DFT results

Task: estimate the PBE+U result for Eu2Rh5Si4 [Fmmm].
Answer: largest on-site spin moment 6.710 μB

Q: What does r2SCAN give for calcite-type vanadium(III) borate (+2.4% biaxial strain in the (0001) plane)?
A: The largest on-site spin moment is 1.899 μB.

Task: estimate the r2SCAN result for CaNiB3O7 [Cmme].
Answer: largest on-site spin moment 0.950 μB

In experiments on Cr2O3 (corundum, R-3c) at ambient pressure, the ordered moment is 2.8 μB (for Cr, neutron diffraction).
Q: What does PBE give for corundum-type chromium sesquioxide (at 2.5 GPa)?
A: The largest on-site spin moment is 2.513 μB.

Task: estimate the LAK result for LiFeHf2O6 [Pmm2] (at 8 GPa).
Answer: largest on-site spin moment 4.110 μB

Q: What does RPBE give for Ni4TiGeO8 [F-43m] (remark: not the ground state)?
A: The largest on-site spin moment is 1.558 μB.

Q: What does PBEsol give for CeCo2Ge2 (cerium cobalt germanide) [I4/mmm]?
A: The largest on-site spin moment is 0.347 μB.

Task: estimate the WC result for intermetallic SmCo2Al3 [P6/mmm] (+1% biaxial strain in the (0001) plane).
Answer: largest on-site spin moment 5.541 μB

Q: What does PBE+U give for Na3V3CrO8 (sodium vanadium chromium oxide) [C2/m]?
A: The largest on-site spin moment is 2.910 μB.

Experiment gives unstrained NaVO2 (C2/m) an ordered moment of 0.98 μB (powder, for V).
Q: What does PBEsol give for O3-NaVO2 (-1.5% biaxial strain in the (001) plane) (remark: not the ground state)?
A: The largest on-site spin moment is 1.616 μB, the E_strain is 3.903 meV per atom and the average in-plane normal stress (+ tensile, − compressive) is -2.236 GPa.

Q: What does r2SCAN give for Na3VS2O9 [P21/m]?
A: The largest on-site spin moment is 1.870 μB.

Task: estimate the RPBE result for La2FeAlO6 (lanthanum iron aluminum oxide) [P4/mmm] (at 4.5 GPa) (remark: doubtful).
Answer: largest on-site spin moment 2.352 μB

Task: estimate the PBE+U result for SrFe3V4O12 (strontium iron vanadium oxide) [C2/m].
Answer: largest on-site spin moment 3.720 μB

Q: What does PBE+U give for BaCo2F8 (barium cobalt fluoride) [I4/mmm]?
A: The largest on-site spin moment is 3.190 μB.

Task: estimate the PBEsol result for Ho3ScN4 (holmium scandium nitride) [Pm-3m] (remark: not the ground state).
Answer: largest on-site spin moment 3.860 μB

Q: What does LDA (VWN) give for MgVPCl [P4/mmm]?
A: The largest on-site spin moment is 2.410 μB.

Task: estimate the r2SCAN result for NaGdSSe [R3m] (+3% biaxial strain in the (0001) plane).
Answer: largest on-site spin moment 6.767 μB

Experimentally, unstrained CrN (phase not stated) has an ordered moment of 2.36 μB (for Cr, 4.2 K, low-temperature distorted phase, neutron diffraction).
Q: What does LDA give for chromium(III) nitride [I4/mmm] (+1.2% biaxial strain in the (001) plane)?
A: The largest on-site spin moment is 1.608 μB, the E_strain is 5.281 meV per atom and the average in-plane normal stress (+ tensile, − compressive) is 8.659 GPa.

Q: What does LDA give for sodium chromium oxide [C2/m] (on the lattice of NaVO2)?
A: The largest on-site spin moment is 2.876 μB.

In experiments on MnCO3 (R-3c), the ordered moment is 5 μB (calcite, for Mn).
Task: estimate the PBE result for calcite-type manganous carbonate (remark: not the ground state).
Answer: largest on-site spin moment 4.237 μB

Q: What does PBE+U give for Gd2Fe15Co2 [R-3m]?
A: The largest on-site spin moment is 7.080 μB.

Task: estimate the PBE result for monoclinic gadolinium sesquioxide.
Answer: largest on-site spin moment 6.887 μB

Task: estimate the PBE+U result for Mn2Ir2O7 (manganese iridium oxide) [Fd-3m].
Answer: largest on-site spin moment 4.540 μB

Q: What does PBEsol give for rokühnite (H4FeO2Cl2) (+1% biaxial strain in the (010) plane)?
A: The largest on-site spin moment is 3.274 μB, the E_strain is 0.270 meV per atom and the average in-plane normal stress (+ tensile, − compressive) is 0.381 GPa.